* Si2CGe in Cm, No. 8: GGA-PBE D(E) averaged from about 0.2 eV below to about 0.2 eV above EF 0.120 states/eV per atom
* WC-type NbN in P-6m2, +1% biaxial strain in the (0001) plane: r2SCAN meta-GGA D(E) averaged from about 0.2 eV below to about 0.2 eV above EF 0.088 states/eV per atom, strain energy 5.056 meV per atom, average of the two in-plane principal stresses (tension taken as positive) 7.388 GPa
* NiPdTi2Si4 in Pm, No. 6: GGA-PBE D(E) averaged from about 0.2 eV below to about 0.2 eV above EF 0.443 states/eV per atom
* ZrTiSiGe in Pmmm, +1% uniaxial strain along [001]: GGA-PBEsol D(E) averaged from about 0.2 eV below to about 0.2 eV above EF 0.533 states/eV per atom, mean Fermi speed 3.787 10⁵ m/s, strain energy 0.255 meV per atom, σ (uniaxial, tension positive) 0.779 GPa
* SbNiS3 in C2/m, at 3 GPa: rVV10 D(E) averaged from about 0.2 eV below to about 0.2 eV above EF 0.459 states/eV per atom
* ZnSn2CuO4 in P4mm, No. 99, P = 8 GPa: optB86b-vdW D(E) averaged from about 0.2 eV below to about 0.2 eV above EF 0.220 states/eV per atom
* WTiO4 in Cmmm, +1% uniaxial strain along [001], other dimensions held: GGA-PBEsol D(E) averaged from about 0.2 eV below to about 0.2 eV above EF 0.601 states/eV per atom, strain energy 1.195 meV per atom, σ (uniaxial, tension positive) 3.964 GPa
* Sn2MoS3Se3 in P3m1, No. 156, P = 0.5 GPa: GGA-PBE (remark: doubtful) D(E) averaged from about 0.2 eV below to about 0.2 eV above EF 0.200 states/eV per atom
* La2NiSiO6 in P4/mmm: GGA-PBE D(E) averaged from about 0.2 eV below to about 0.2 eV above EF 0.183 states/eV per atom, spin polarization near EF -49.92 %, largest single-site spin moment (m_max) 0.505 Bohr magnetons
* Ti2Zr2Si3Ge in Pm, No. 6, biaxial ε∥ = +2.4%, (100) plane: PW91 D(E) averaged from about 0.2 eV below to about 0.2 eV above EF 0.396 states/eV per atom
* Ni3Pt3Fe2 in Pmm2, No. 25, biaxial ε∥ = +0.8%, (001) plane: GGA-PBE D(E) averaged from about 0.2 eV below to about 0.2 eV above EF 0.829 states/eV per atom, spin polarization near EF -55.74 %, largest single-site spin moment (m_max) 3.051 Bohr magnetons, strain energy 1.511 meV per atom, average of the two in-plane principal stresses (tension taken as positive) 2.102 GPa
* TiH in P4_2/mmc, No. 131, P = 10 GPa: GGA-PBEsol D(E) averaged from about 0.2 eV below to about 0.2 eV above EF 0.535 states/eV per atom, mean Fermi speed 2.485 10⁵ m/s
* rock-salt HfN in Fm-3m: DFT-LDA D(E) averaged from about 0.2 eV below to about 0.2 eV above EF 0.292 states/eV per atom, mean Fermi speed 11.30 10⁵ m/s
* MoWN2 in P3m1, No. 156, biaxially strained by -4.5% in the (0001) plane, cell otherwise fixed: GGA-PBE D(E) averaged from about 0.2 eV below to about 0.2 eV above EF 0.329 states/eV per atom, strain energy 124.5 meV per atom, average of the two in-plane principal stresses (tension taken as positive) -48.20 GPa
* AlIn3N2P2 in P3m1, No. 156: RPBE D(E) averaged from about 0.2 eV below to about 0.2 eV above EF 0.082 states/eV per atom
* Ti2Si2MoC5 in R3m, No. 160: vdW-DF-C09 D(E) averaged from about 0.2 eV below to about 0.2 eV above EF 0.340 states/eV per atom
* HfSi2CGe2 in P3m1, No. 156: PW91 D(E) averaged from about 0.2 eV below to about 0.2 eV above EF 0.409 states/eV per atom
* Pd6GeSi2 in P-6, No. 174, uniaxially strained by +2% along [0001]: SCAN (remark: doubtful: the k-mesh, or the interpolation on it, may be too coarse) D(E) averaged from about 0.2 eV below to about 0.2 eV above EF 0.200 states/eV per atom
* NbTaTiSi6 in P2, No. 3: DFT-LDA D(E) averaged from about 0.2 eV below to about 0.2 eV above EF 0.246 states/eV per atom
* Nb2CN in P4/mmm: LAK D(E) averaged from about 0.2 eV below to about 0.2 eV above EF 0.400 states/eV per atom, mean Fermi speed 8.643 10⁵ m/s
* VNbSiGe in Pmmm, No. 47: GGA-PBEsol D(E) averaged from about 0.2 eV below to about 0.2 eV above EF 0.653 states/eV per atom, mean Fermi speed 4.875 10⁵ m/s
* NbTa2Si6 in C222, No. 21, uniaxially strained by -1.2% along [010]: DFT-LDA D(E) averaged from about 0.2 eV below to about 0.2 eV above EF 0.354 states/eV per atom
* PtNi in P-6m2, No. 187, uniaxially strained by +3.6% along [0001]: GGA-PBEsol D(E) averaged from about 0.2 eV below to about 0.2 eV above EF 1.789 states/eV per atom, mean Fermi speed 2.530 10⁵ m/s, spin polarization near EF -77.16 %, largest single-site spin moment (m_max) 0.852 Bohr magnetons, σ (uniaxial, tension positive) 9.253 GPa [expt.: unstrained Ni0.5Pt0.5 (alloy, Fm-3m): ordered moment 0.28 μB (for Ni, magnetic diffuse neutron scattering)]
* LaSb in Fm-3m, on the lattice of YSb: GGA-PBE D(E) averaged from about 0.2 eV below to about 0.2 eV above EF 0.175 states/eV per atom, mean Fermi speed 5.018 10⁵ m/s
* MgGeSi2P4 in I-4, No. 82: DFT-LDA D(E) averaged from about 0.2 eV below to about 0.2 eV above EF 0.224 states/eV per atom
* TiHfGe2 in Cmmm, No. 65, uniaxially strained by -1.5% along [010]: GGA-PBE D(E) averaged from about 0.2 eV below to about 0.2 eV above EF 0.506 states/eV per atom, strain energy 1.330 meV per atom, σ (uniaxial, tension positive) -1.512 GPa
* AlGaAuSb3 in Imm2, No. 44: PW91 D(E) averaged from about 0.2 eV below to about 0.2 eV above EF 0.403 states/eV per atom
* Fe3Pt2 in I4/mmm, No. 139: GGA-PBE D(E) averaged from about 0.2 eV below to about 0.2 eV above EF 0.783 states/eV per atom, spin polarization near EF -48.48 %, largest single-site spin moment (m_max) 2.886 Bohr magnetons
* half-Heusler MnPdSb in F-43m, No. 216: r2SCAN+rVV10 D(E) averaged from about 0.2 eV below to about 0.2 eV above EF 0.303 states/eV per atom, mean Fermi speed 8.523 10⁵ m/s, spin polarization near EF 35.48 %, largest single-site spin moment (m_max) 4.191 Bohr magnetons [expt.: ordered moment 3.95 μB (for Mn, XMCD sum rules)]
* hexagonal GaMn3: r2SCAN meta-GGA (remark: not the ground state) D(E) averaged from about 0.2 eV below to about 0.2 eV above EF 0.895 states/eV per atom, spin polarization near EF 21.52 %, largest single-site spin moment (m_max) 2.907 Bohr magnetons [expt.: ordered moment 2.4 μB (D0_19, for Mn)]
* TlGeN2 in P63/mmc: GGA-PBE D(E) averaged from about 0.2 eV below to about 0.2 eV above EF 0.334 states/eV per atom
* Fe2CoPt2Ir3 in Pmm2, -2% biaxial strain in the (010) plane: GGA-PBEsol D(E) averaged from about 0.2 eV below to about 0.2 eV above EF 1.126 states/eV per atom, spin polarization near EF 0.00 %, largest single-site spin moment (m_max) 2.775 Bohr magnetons, strain energy 14.85 meV per atom, average of the two in-plane principal stresses (tension taken as positive) -9.071 GPa